Simulation summary

* tetragonal Mo-Co-Ir compound MoCoIr₂ (#123): HSE06 electronic DOS in a window of about ±0.4 eV centered on the Fermi energy 0.700 states/eV per atom, highest phonon frequency at q = 0 for the cell used in the calculation 223.5 cm^-1
* chalcopyrite CuGaSe₂: PBEsol V/N 22 Å^3/atom [experiment: volume = 21.76 Å³/atom (293 K, diffraction)]
* InSb2Se, sheet, two layers, turned 180°, Sb over Se: r2SCAN+D3(BJ) (remark: doubtful) electron work function 5.3 eV
* monoclinic Nb₂STe₂ (#12): PBEsol enthalpy of formation -0.7 eV atom⁻¹
* ZrSiO4 (I41/amd): TASK computed electronic band gap 6.0 eV [experiment: band gap = 6.5 eV (body-centred tetragonal, approximate)]
* Mg2Ag2AsP (P4mm), 1 + 1 superlattice: PET-OMAD-S (machine-learned potential) modulus of rigidity (Hill average) 29.68 GPa, modulus of elasticity (Hill average) 78.83 GPa, highest phonon frequency at q = 0 for the cell used in the calculation 288.0 cm^-1, Poisson's ratio (Hill) 0.328, polycrystalline longitudinal sound velocity 4.508 km s⁻¹, polycrystalline shear wave velocity 2.280 km s⁻¹
* tetragonal Cr-Co-Rh compound Cr₆CoRh (#115), SL with (m, n) = (2, 2): PBEsol electronic DOS in a window of about ±0.4 eV centered on the Fermi energy 1.369 states/eV per atom, spin polarization near the Fermi level -2.63 %, largest local magnetic moment (spin contribution) 0.667 μ_B
* tetragonal Zr-Ti-Al compound ZrTiAl₆ (#107), SL with (m, n) = (1, 1): r2SCAN V/N 16 Å^3/atom
* GaInSSe₂, freestanding sheet: LDA (remark: doubtful) IP 5.0 eV
* NiTe (nickel telluride), freestanding sheet, parallel-stacked bilayer, Te on top of Ni: r2SCAN+D3(BJ) electron work function 4.7 eV
* Ca2Mg2TaNbN6 (C2), 1 + 1 superlattice: PBEsol enthalpy of formation -1.2 eV atom⁻¹
* monoclinic GaNbO₄ (gallium niobium oxide) (#13): LDA electron effective mass 1.04 m_e
* AgPO2 (Pm): rev-vdW-DF2 harmonic mean of the directional hole effective masses 0.489 m_e
* Mg3ZnSe2Te2 (Pmm2): PET-MAD-S 1.6 (machine-learned potential) enthalpy of formation -1.1 eV atom⁻¹
* tetragonal CoGe₄La₂PdSi₂ (#99), SL with (m, n) = (1, 1): r2SCAN V/N 19 Å^3/atom
* tetragonal Ti-Ta-Mo-Cu compound Ti₂TaMoCu₂ (#99), SL with (m, n) = (1, 1): r2SCAN density ρ 9.251 g/cm3, nearest-neighbor distance averaged over all atoms 2.650 Å, lattice parameter along the a axis 3.170 Å, unit-cell edge length c 8.926 Å, mean nearest-neighbour (NN) distance of molybdenum for a coordination number of 14 2.909 Å, mean nearest-neighbour (NN) distance of tantalum for a coordination number of 14 2.942 Å